{"formula": "IrAsS", "sg": "Pca21", "xc": "r2SCAN", "total magnetic moment per atom [Bohr magnetons per atom]": 0.00}
{"formula": "NbO2F", "sg": "Cc", "xc": "r2SCAN, of the electrons alone", "birefringence": 0.565, "refr. index": 2.069}
{"formula": "rhombohedral perovskite CsGeI3", "xc": "vdW-DF-cx", "mean atomic volume [A^3/atom]": 41.2, "measured": "volume 42.79 Å³/atom (293 K, diffraction)"}
{"formula": "Sc2SeS2", "sg": "Immm", "xc": "r2SCAN", "theoretical density [g/cm3]": 3.39, "ΔE vs. competing phases [meV/atom]": 13, "cohesive energy [eV atom⁻¹]": 5.41}
{"formula": "beta-ZrNBr", "xc": "the Bethe-Salpeter equation (on r2SCAN's bands)", "BSE binding energy of the lowest singlet exciton [eV]": 0.373, "singlet–triplet energy gap ΔEST [meV]": 38.3}
{"formula": "SnCdTl2Te4", "sg": "I-42m", "xc": "r2SCAN+rVV10", "theoretical density [g/cm3]": 7.31, "ΔE vs. competing phases [meV/atom]": -17, "cohesive energy [eV atom⁻¹]": 2.82}
{"formula": "Cs2SeF6", "sg": "P-3m1", "xc": "HSE06", "calculated Eg [eV]": 5.47}
{"formula": "SrS7O22", "sg": "P1", "xc": "a learned potential, on a structure that the potential relaxed and DFT didn't", "volume of the MLFF-optimized structure without DFT optimization [A^3/atom]": 14.45, "MLFF formation energy E_form of the MLFF-optimised structure without DFT re-optimisation [eV atom⁻¹]": -1.483, "energy relative to competing phases from a machine-learning potential, on a geometry optimized with the potential but not with DFT [meV/atom]": 26}
{"formula": "Ti2BiKO6", "sg": "I4mm", "xc": "r2SCAN with spin-orbit coupling", "VBM spin splitting (r2SCAN) [meV]": 0.000, "r2SCAN-calculated Rashba SOC parameter α of the VB edge [eV Å]": 0.01, "conduction-band-edge spin splitting calculated with r²SCAN [meV]": 23, "Rashba parameter at the conduction band minimum (r2SCAN) [eV Å]": 0.35, "fraction of the CBM spin texture along a single axis (r2SCAN) [%]": 50}
{"formula": "(H3O)UVO6", "sg": "P21/c", "xc": "r2SCAN, of the electrons alone, at long wavelengths", "birefringence": 0.277, "refr. index": 1.979}
{"formula": "Na2O2", "sg": "P-62m", "xc": "r2SCAN", "calculated direct gap Eg^dir [eV]": 2.95}
{"formula": "MoWAs2Se2", "sg": "Amm2", "xc": "r2SCAN", "theoretical density [g/cm3]": 8.01, "ΔE vs. competing phases [meV/atom]": 126, "cohesive energy [eV atom⁻¹]": 4.38}
{"formula": "CaMg2", "sg": "P63/mmc", "xc": "r2SCAN", "intrinsic resistivity at 300 K [micro-ohm cm]": 11.7}
{"formula": "GdMgOsH6", "sg": "F-43m", "xc": "r2SCAN", "mean atomic volume [A^3/atom]": 9.5}
{"formula": "W2HfN", "sg": "P4/nmm", "xc": "r2SCAN", "total magnetic moment per atom [Bohr magnetons per atom]": 0.00}
{"formula": "Li2B3N3I2", "sg": "P321", "xc": "DD-RSH-CAM with spin-orbit coupling", "calculated bandgap difference (lowest direct − fundamental, DD-RSH-CAM) [eV]": 0.20}
{"formula": "Lu2SiBr2", "sg": "P-3m1", "xc": "HSE06", "calculated Eg [eV]": 0.30}
{"formula": "K2TeO3", "sg": "P-3", "case": "temperature: 250", "xc": "Boltzmann equation in r2SCAN", "directionally averaged lattice thermal conductivity κL at 250 K from the r2SCAN phonon BTE [W/(m K)]": 1.01, "250 K lattice thermal conductivity (LTC) in the lowest-κ direction from r2SCAN Boltzmann transport calculations [W/(m K)]": 0.86, "highest-to-lowest directional ratio of lattice thermal conductivity κl at 250 K obtained by solving the BTE with r2SCAN force constants": 1.25, "mean ratio of phonon line width to phonon frequency at 250 K (DFT-BTE, r2SCAN) [%]": 6.4, "relative coherence contribution to the lattice thermal conductivity at 250 K (BTE, r2SCAN) [%]": 26}
{"formula": "CdNaAs", "sg": "Pnma", "xc": "r2SCAN", "mean atomic volume [A^3/atom]": 22.7, "measured": "volume 22.71 Å³/atom (diffraction)"}
{"formula": "YNaTe2", "sg": "R-3m", "xc": "r2SCAN+rVV10", "total magnetic moment per atom [Bohr magnetons per atom]": 0.00}
{"formula": "YScTeSe", "sg": "R3m", "xc": "r2SCAN", "theoretical density [g/cm3]": 5.71, "ΔE vs. competing phases [meV/atom]": 54, "cohesive energy [eV atom⁻¹]": 4.90, "electronic DOS g(EF) [per eV per atom]": 0.46}
{"formula": "LaB2C6", "sg": "P6/mmm", "xc": "r2SCAN", "formation enthalpy [eV atom⁻¹]": -0.25}
{"formula": "SrSbSe2Br", "sg": "P212121", "xc": "r2SCAN+rVV10", "total magnetic moment per atom [Bohr magnetons per atom]": 0.00}
{"formula": "Na2GeBr4", "sg": "Fmm2", "xc": "r2SCAN+rVV10", "highest piezoelectric coupling k² for thickness-longitudinal vibration [%]": 4.5, "largest d33 over all crystal orientations [pC/N]": 9.1, "largest e33 over all crystal orientations [C/m²]": 0.36, "largest transverse piezoelectric stress coefficient e31,f of a film clamped in plane [C/m²]": 0.11, "maximum longitudinal piezoelectric voltage coefficient [mV m/N]": 128.6, "(e31,f²/ε)_max [GPa]": 0.2}
{"formula": "CaGeO3", "sg": "R-3", "xc": "HSE06", "calculated direct gap Eg^dir [eV]": 6.20, "theoretical density [g/cm3]": 4.62, "measured": "CaGeO3 (perovskite, Pnma): density 5.17 g/cm³"}
{"formula": "Zr3Cs4Se14", "sg": "C2/c", "xc": "HSE06", "calculated direct gap Eg^dir [eV]": 2.34}
{"formula": "NbGaSr2O6", "sg": "R-3", "xc": "DD-r2SCANH with spin-orbit coupling", "calculated Eg [eV]": 5.90, "measured": "NbGaSr2O6 (I4/m): band gap 3.8 eV (powder, diffuse reflectance)"}
{"formula": "BiAuNa2", "sg": "Cmcm", "xc": "r2SCAN, at 300 K with vibrations", "V(300 K) from r2SCAN with phonon contributions [A^3/atom]": 27.59}
{"formula": "HoGa3B4O12", "sg": "R32", "xc": "r2SCAN", "theoretical density [g/cm3]": 5.30, "ΔE vs. competing phases [meV/atom]": 9}
{"formula": "LiPH2S2", "sg": "C2/m", "xc": "r2SCAN", "electronic dielectric constant": 3.56}
{"formula": "ordered CsBr2.5Cl0.5", "sg": "P21/m", "xc": "an independent-particle absorption spectrum (r2SCAN+rVV10, shifted to HSE06's gap)", "birefringence (λ = 589 nm)": 0.796, "refractive index at 589 nm": 2.13, "calculated optical absorption edge minus bandgap [eV]": 0.08}
{"formula": "SnMgY", "sg": "I4/mmm", "xc": "PBEsol", "ρph(300 K) along the most conductive axis [micro-ohm cm]": 17.40, "ratio of the largest to the smallest principal resistivity": 2.92, "ρph(77 K) from Ziman's resistivity formula [micro-ohm cm]": 3.61, "temperature coefficient of resistivity (TCR) due to electron-phonon scattering at 300 K [% per K]": 0.36, "electron mean free time in the Drude model at 300 K [fs]": 20.8, "plasma frequency (PBEsol) [eV]": 3.25}